[HSE06] HfSSe in P3m1, +3.6% shear strain between [11-20] and [1-100]: theoretical smallest valence-to-conduction band gap at the same k-point = 1.494 eV
[PBE] Na4Au2SbAs in Amm2, orthorhombic, (100) plane strained biaxially by +1.5% (remark: doubtful): average electron effective mass = 0.13 m_0
[rev-vdW-DF2] phosphorus(III) chloride (PCl3) in P63, hexagonal: lowest optical-branch frequency at the BZ center (negative for an imaginary mode) = 51.84 cm⁻¹
[r2SCAN+SOC] Ba10InAl10Bi in Pmm2, orthorhombic, (001) plane strained biaxially by +1.6%: theoretical Eg = 0.00 eV
[PET-OMat-S (machine-learned potential)] half-Heusler ScPtSb (remark: without LO-TO splitting): top zone-centre optical mode = 217 cm⁻¹
[LDA (VWN)] delafossite CuInO2 in R-3m: theoretical smallest valence-to-conduction band gap at the same k-point = 0.501 eV
[LDA] OsSbS in P21/c, monoclinic, +3% uniaxial deformation along [100] (remark: doubtful): hole effective mass (harmonic mean over directions) = 0.573 m_0
[RPBE] Ta2NbP3 in P-62m, hexagonal: average DOS within approximately ±0.4 eV of the Fermi level = 0.209 states/eV per atom
[PET-MAD-S 1.6 (machine-learned potential)] Sn2Pb3Se4Te in I4mm, tetragonal: lowest optical-branch frequency at the BZ center (negative for an imaginary mode) = -64.93 cm⁻¹
[vdW-DF2] PbS in Cmcm: volume = 30.8 Å³/atom; vs lab value: PbS (Fm-3m): volume = 25.98 Å³/atom (200 K, diffraction)
[LDA] WC-type MoN in P-6m2, -2% uniaxial strain along [1-100]: volume = 9.7 Å³/atom; vs lab value: unstrained MoN (P63mc): volume = 10.01 Å³/atom (diffraction)
[PBE] HfZr2SiO8 in Cmm2, orthorhombic (remark: without LO-TO splitting): top zone-centre optical mode = 790 cm⁻¹
[MACE-MPA-0 (machine-learned potential)] Hf4CN3 in Pmmm, orthorhombic: formation enthalpy = -1.67 eV atom⁻¹
[PBE+D3(BJ)] CdGeI4 in Pm, monoclinic, -2.25% uniaxial deformation along [010]: volume = 35.0 Å³/atom
[HSE06@PBE] Pb2HfGeN4 in Cm, +2% uniaxial strain along [100]: theoretical Eg = 2.58 eV
[AM05] ZrC12 in Fm-3m, on the lattice of ZrB12: theoretical Eg = 0.00 eV
[PBE] ZrSiC2 in P63mc, -0.75% biaxial strain in the (0001) plane: out-of-plane strain normal to (0001) = 0.385 %
[PBEsol] MnTi2SnO6 in R3: lattice parameter a = 5.356 Å, c = 13.69 Å, mass per unit volume = 5.352 g/cc, mean NN distance = 1.962 Å, shortest Ti–neighbor distance in the first coordination shell = 1.860 Å, largest Ti–ligand distance in the first coordination shell = 2.089 Å
[PET-OMAD-S+D3(BJ) (machine-learned potential)] AlB5N6 in P-62m, hexagonal, (0001) plane strained biaxially by +1.5%: E(ε) − E(0) = 12.61 meV/atom, avg. in-plane stress (+ = tension) = 14.14 GPa
[MACE-MPA-0+D3(BJ) (machine-learned potential)] GeHf2O6 in C2, monoclinic (remark: without LO-TO splitting): top zone-centre optical mode = 859 cm⁻¹
[r2SCAN] Zr2TiSiO8 in I-4m2, +1% biaxial strain in the (001) plane: theoretical Eg = 3.96 eV
[SCAN] manganese diselenide (MnSe2) in Pa-3, cubic, ISPIN = 1 (remark: doubtful): average DOS within approximately ±0.4 eV of the Fermi level = 1.318 states/eV per atom
[PET-MAD-S 1.6 (machine-learned potential)] barium indium oxide (Ba2In2O5) in Ima2, orthorhombic: volume = 17.0 Å³/atom; vs lab value: volume = 16.97 Å³/atom (diffraction)
[PBE] ordered Ge0.5Si0.5O2 in C2, monoclinic, (001) plane strained biaxially by +1.5%: largest O–ligand distance in the first coordination shell = 1.758 Å, out-of-plane strain normal to (001) = -0.246 %